First-principles data

S₈Sn₃Zr (R-3m) by PET-OMAD-S (machine-learned potential) (remark: without LO-TO splitting) => highest zone-center phonon frequency 322 cm⁻¹
Mg4NPCl2 (I-4m2) by HSE06@PBE => theoretical smallest direct gap 2.780 eV
CuF₄Sc (R-3m) by PW91 (remark: doubtful) => hole mass (harmonic mean over directions) 6.419 m_e
2H-SiC (P63mc), started as wurtzite by r2SCAN meta-GGA => theoretical smallest direct gap 4.488 eV [experiment: SiC (3C, F-43m): smallest direct gap = 6.0 eV (298 K)]
GaInN₂ (P3m1) by GW (G0W0 from PBEsol) => theoretical band gap 0.7 eV [experiment: In0.5Ga0.5N (alloy, wurtzite, P63mc): band gap = 1.75 eV (film, 295 K, optical absorption)]
K₂O₆TiW (R3m) by DFT (PBE) => mean electron effective mass 1.08 electron masses
Al3AsSb2 (P3m1), +3% shear strain between [0001] and [1-100] by DFT (PBEsol) => energy relative to the unstrained cell 2.140 meV/atom, shear stress 0.849 GPa
AlN₂Sc (R-3m) by DFT (PBEsol) => formation energy -1.7 eV per atom
elemental bismuth-I, -3% axial strain in the [1-100] direction by AM05 => energy relative to the unstrained cell 5.086 meV/atom, uniaxial stress, positive in tension -1.460 GPa
F₄PbSr (R-3m) by DFT (PBE) => theoretical band gap 4.6 eV
MoN₅Ta₂W₂ (C2) by PET-OMat-S (machine-learned potential) => shear modulus (Hill average) 172.3 GPa, Young's modulus (Hill average) 444.0 GPa
wurtzite zinc telluride (P6₃mc) by PBE0 => theoretical smallest direct gap 2.683 eV [experiment: ZnTe (P63mc): band gap = 2.3 eV (nanostructure, micro-photoluminescence of single nanowires at room temperature)]
Hg2Zn3S4Se (Imm2), +4.5% shear strain between [100] and [010] by DFT (PBEsol) => hole mass (harmonic mean over directions) 0.160 m_e, energy relative to the unstrained cell 2.045 meV/atom, shear stress 0.656 GPa
WMoTe4 (P-6m2), -2.4% biaxial strain in the (0001) plane by HSE06@PBE => theoretical band gap 1.0 eV
S₃SeW₂ (Pmc2₁) by PBE+D3(BJ) => formation energy -0.8 eV per atom
Pt2PdRuGe2Si2 (Pm) by DFT (PBEsol) => density 11.02 g/cm³, mean distance to the nearest neighbour 2.427 Å, lattice constant a 5.532 Å, lattice constant b 3.528 Å, lattice constant c 6.168 Å, β of the conventional cell 90.27 °
WMoC2 (Pmm2), +2.25% shear strain between [100] and [010] by r2SCAN meta-GGA => density of states within about 0.2 eV of the Fermi level 0.173 states/eV per atom, mean Fermi velocity 5.064 10⁵ m/s, energy relative to the unstrained cell 4.776 meV/atom, shear stress 6.517 GPa
AgAuPd₄Sn₄ (Pm), +4.5% [100]/[010] shear strain by optB88-vdW => theoretical band gap 0.0 eV
Al₂GaIn₃Se₆, two-dimensional (2D) nanosheet, strained +1.5% along both in-plane axes by DFT (PBEsol) (remark: doubtful) => electron affinity 4.5 eV
Cu₃Ni₃Sn₂ (Pm), +2% axial strain in the [100] direction by r2SCAN meta-GGA => lattice constant a 4.692 Å, lattice constant b 4.257 Å, lattice constant c 5.306 Å, density 9.466 g/cm³, mean distance to the nearest neighbour 2.576 Å, shortest distance from Cu to its first shell of neighbours 2.533 Å
Ga₇InS₄Se₄ (Cm), -1% axial strain in the [010] direction by PBE+D3 => energy relative to the unstrained cell 0.676 meV/atom, uniaxial stress, positive in tension -0.902 GPa
HfO₆Sr₂Zr (I4/m) by HSE06@PBE => theoretical band gap 5.8 eV
GaIn₂P₃ (I-4m2) by DFT (PBEsol) => bulk modulus 72 GPa
hafnium zirconate (I4₁/a) by DFT (PBE) => energy relative to the Pc structure 13.75 meV/atom